Simulation summary

We ran PBE on cubic Mg₃Y₂As₄ (P4̄3m) and found that its elastic stiffness coefficient c44 is 12.38 GPa, its isotropic Poisson ratio (VRH) is 0.355, its polycrystalline longitudinal sound velocity is 4.460 km s⁻¹, its speed of sound (shear waves, polycrystal) is 2.117 km s⁻¹ and its elastic-constant Debye temperature TD is 229.8 K.

When cubic Cs (cesium) (Fm3̄m) is calculated with PBE+D3(BJ), the elastic stiffness coefficient c44 is 1.58 GPa.

When tetragonal NbAs (niobium arsenide) (I4₁md) (using the NbP cell parameters) is calculated with PBEsol, the elastic stiffness coefficient c44 is 86.92 GPa, the isotropic Poisson ratio (VRH) is 0.321, the polycrystalline longitudinal sound velocity is 6.794 km s⁻¹, the speed of sound (shear waves, polycrystal) is 3.490 km s⁻¹ and the elastic-constant Debye temperature TD is 466.3 K. Experiment gives unstrained NbAs (Weyl semimetal phase, I41md) a Debye temperature of 450 K (single crystal, calorimetric, thermal relaxation calorimetry).

We ran revTPSS on fcc yttrium (Fm3̄m) and found that its elastic stiffness coefficient c44 is 34.77 GPa.

We ran PET-MAD-S 1.6 (machine-learned potential) on rhombohedral Pb₂SnCd₂Se₅ (R3m) and found that its elastic stiffness coefficient c44 is 26.77 GPa.

When hexagonal NaGa₃Al (P6/mmm) is calculated with PET-MAD-S 1.6 (machine-learned potential), the elastic stiffness coefficient c44 is 7.63 GPa, the isotropic Poisson ratio (VRH) is 0.385, the polycrystalline longitudinal sound velocity is 3.711 km s⁻¹, the speed of sound (shear waves, polycrystal) is 1.604 km s⁻¹ and the elastic-constant Debye temperature TD is 200.6 K.

When rhombohedral AlNbN₂ (R3̄m) is calculated with MACE-MPA-0 (machine-learned potential), the elastic stiffness coefficient c44 is 149.0 GPa, the isotropic Poisson ratio (VRH) is 0.258, the polycrystalline longitudinal sound velocity is 8.616 km s⁻¹, the speed of sound (shear waves, polycrystal) is 4.921 km s⁻¹ and the elastic-constant Debye temperature TD is 762.3 K.

We ran SevenNet-l3i5 (machine-learned potential) on rhombohedral ZnSnO₃ (zinc metastannate) (R32) (geometry optimized from trigonal R32) and found that its elastic stiffness coefficient c44 is 45.06 GPa, its isotropic Poisson ratio (VRH) is 0.355, its polycrystalline longitudinal sound velocity is 5.776 km s⁻¹, its speed of sound (shear waves, polycrystal) is 2.741 km s⁻¹ and its elastic-constant Debye temperature TD is 401.9 K.

We ran PET-OMat-S (machine-learned potential) on hexagonal MoSiC₂ (P6₃mc) and found that its elastic stiffness coefficient c44 is 59.65 GPa.

When rhombohedral ordered Cd₀.₁₂₅Zn₀.₈₇₅Te (R3m) is calculated with bond-order (force field), the elastic stiffness coefficient c44 is 19.60 GPa, the isotropic Poisson ratio (VRH) is 0.334, the polycrystalline longitudinal sound velocity is 3.691 km s⁻¹, the speed of sound (shear waves, polycrystal) is 1.844 km s⁻¹ and the elastic-constant Debye temperature TD is 202.6 K.

When cubic Cs₃Sr (Pm3̄m) (using the Rb₃Sr cell parameters) is calculated with r2SCAN, the elastic stiffness coefficient c44 is 3.48 GPa and the isotropic Poisson ratio (VRH) is 0.334.

When full-Heusler LiPd₂Si is calculated with AM05, the elastic stiffness coefficient c44 is 85.36 GPa, the isotropic Poisson ratio (VRH) is 0.361, the polycrystalline longitudinal sound velocity is 5.247 km s⁻¹, the speed of sound (shear waves, polycrystal) is 2.445 km s⁻¹ and the elastic-constant Debye temperature TD is 351.8 K. Measurements on it find a Debye temperature of 230 K (polycrystal, calorimetric, T³ term of the low-temperature heat capacity).